First-principles data

DFT-PBE run on rhombohedral MgGeN₂ [R3m], +2% (0001) biaxial strain, out-of-plane dimension fixed finished: ⟨dNN⟩ = 1.913 Å, shortest bond length from Mg to its first coordination sphere = 2.036 Å, longest Mg bond length in the first coordination shell = 2.182 Å
DFT-PBEsol run on orthorhombic MnFeNi₂ [Pmmm], (100) biaxial strain, ε = +1% finished: density of states N(E) averaged over approximately EF ± 0.2 eV = 0.884 states/eV per atom, spin polarisation in the vicinity of the Fermi level = -46.40 %, max. atomic spin moment ms = 3.282 Bohr magnetons
DFT-PBE run on FeMoPAs [P3m1] finished: density of states at the Fermi energy = 0.654 states/eV per atom, average Fermi velocity = 2.822 10⁵ m/s
rev-vdW-DF2 run on orthorhombic Sn₂SSe [Pmn2₁] finished: cell volume per atom = 25.9 Å3/atom
DFT-PBE run on trigonal Fe₃Co₂Ni [P3̄m1] finished: density of states N(E) averaged over approximately EF ± 0.2 eV = 1.213 states/eV per atom, spin polarisation in the vicinity of the Fermi level = -76.23 %, max. atomic spin moment ms = 2.825 Bohr magnetons
HSE06@PBE run on cubic BaZrO₃, (001) biaxial strain, ε = +4.5% finished: calculated band gap Eg = 4.61 eV [measured: unstrained BaZrO3 (cubic perovskite, Pm-3m): band gap 4.74 eV (UV-visible transmittance)]
DFT-PBEsol run on B2 YAu [Pm-3m], on the lattice of YZn finished: bulk modulus B0 = 107 GPa
rev-vdW-DF2 run on hexagonal WReS₄ [P6̄m2], same cell size and shape as WReSe₄ finished: density of states N(E) averaged over approximately EF ± 0.2 eV = 0.454 states/eV per atom
hybrid DFT (HSE06) run on trigonal CdH₂O₂ [P3̄m1] finished: calculated Eg^dir = 3.592 eV
DFT-PBE run on monoclinic Zn₂As₂O₇ [C2/m] finished: me* = 0.27 m_0
DFT (r2SCAN) run on Na3Cl2Br [P-6m2], +3% biaxial strain in the (0001) plane finished: cell volume per atom = 24.6 Å3/atom
WC run on HfW3C2 [P63/mmc] finished: ΔHf = 0.09 eV atom⁻¹
DFT (LDA) run on hexagonal AgNiZn [P6̄2m] finished: calculated band gap Eg = 0.00 eV
revTPSS run on WC-type NbN finished: cell volume per atom = 10.8 Å3/atom [measured: volume 10.44 Å³/atom (diffraction)]
DFT-PBE run on hexagonal LaMn₃Si₂ [P6/mmm], nonmagnetic calculation finished: calculated band gap Eg = 0.00 eV
PBE+D3 run on 2H-SnS2 [P-3m1] finished: ΔHf = -0.43 eV atom⁻¹ [measured: formation enthalpy -167 kJ/mol (298 K)]
DFT-PBE run on hexagonal K₂Hg₂AsSb [P6̄m2] finished: ΔHf = -0.35 eV atom⁻¹
DFT-PBEsol run on MgCd2Zn3Se6 [P31m], +2.4% uniaxial strain along [1-100], other dimensions held finished: me* = 0.10 m_0
DFT (r2SCAN) run on tetragonal KBiPb₂O₆ [I4̄2m] (remark: doubtful) finished: cell volume per atom = 14.7 Å3/atom
DFT-PBEsol run on tetragonal TaWC₂ [P4/mmm] finished: cell volume per atom = 10.6 Å3/atom
DFT (r2SCAN) run on CdZnSSe [P3m1], -0.8% uniaxial strain along [0001] finished: E_strain = 0.493 meV atom⁻¹, longitudinal stress in uniaxial tension (+) or compression (−) = -0.757 GPa
DFT (r2SCAN) run on orthorhombic SiSn [I2₁2₁2₁] finished: calculated band gap Eg = 0.46 eV
RPBE+SOC run on cubic NiFe [Pm3̄m] finished: density of states N(E) averaged over approximately EF ± 0.2 eV = 1.570 states/eV per atom, average Fermi velocity = 2.043 10⁵ m/s, max. atomic spin moment ms = 2.828 Bohr magnetons [measured: Fe0.5Ni0.5 (alloy, Fm-3m): ordered moment 2.54 μB (single crystal, for Fe, 300 K, disordered, neutron scattering)]
PET-OMAD-S (machine-learned potential) run on hexagonal Al₄PNS₃ [P6̄m2] finished: cell volume per atom = 16.7 Å3/atom
DFT (LDA) run on monoclinic PdPtGeSi [Pm], at a pressure of 5 GPa finished: density of states at the Fermi energy = 0.251 states/eV per atom
DFT (r2SCAN) run on hexagonal Nd₂Au₂GaBi [P6̄m2] (remark: doubtful: it includes the strain energy of another functional's geometry) finished: ΔHf = -0.78 eV atom⁻¹
PET-OMat-S (machine-learned potential) run on trigonal K₂PtC₂ [P3̄m1] finished: cell volume per atom = 24.6 Å3/atom
DFT-PBE run on rhombohedral Eu₂SeTe [R3̄m], (0001) biaxial strain, ε = +0.8% finished: average Fermi velocity = 1.394 10⁵ m/s, max. atomic spin moment ms = 6.609 Bohr magnetons, E_strain = 0.607 meV atom⁻¹, direction-averaged in-plane stress σip (positive for tension) = 0.526 GPa
DFT-PBEsol run on trigonal Al₂InGa₃As₆ [P31m], (0001) biaxial strain, ε = -0.8% finished: strain perpendicular to the (0001) plane = 0.362 %
PET-OMat-S (machine-learned potential) run on tetragonal Bi₂MnAlO₆ [P4/mmm], at a pressure of 8 GPa finished: cell volume per atom = 11.0 Å3/atom
MACE-MPA-0 (machine-learned potential) run on tetragonal LaCuOS [P4/nmm] finished: ΔHf = -2.13 eV atom⁻¹
MACE-MPA-0 (machine-learned potential) run on tetragonal Hf₂MnNi [P4/mmm] finished: cell volume per atom = 15.9 Å3/atom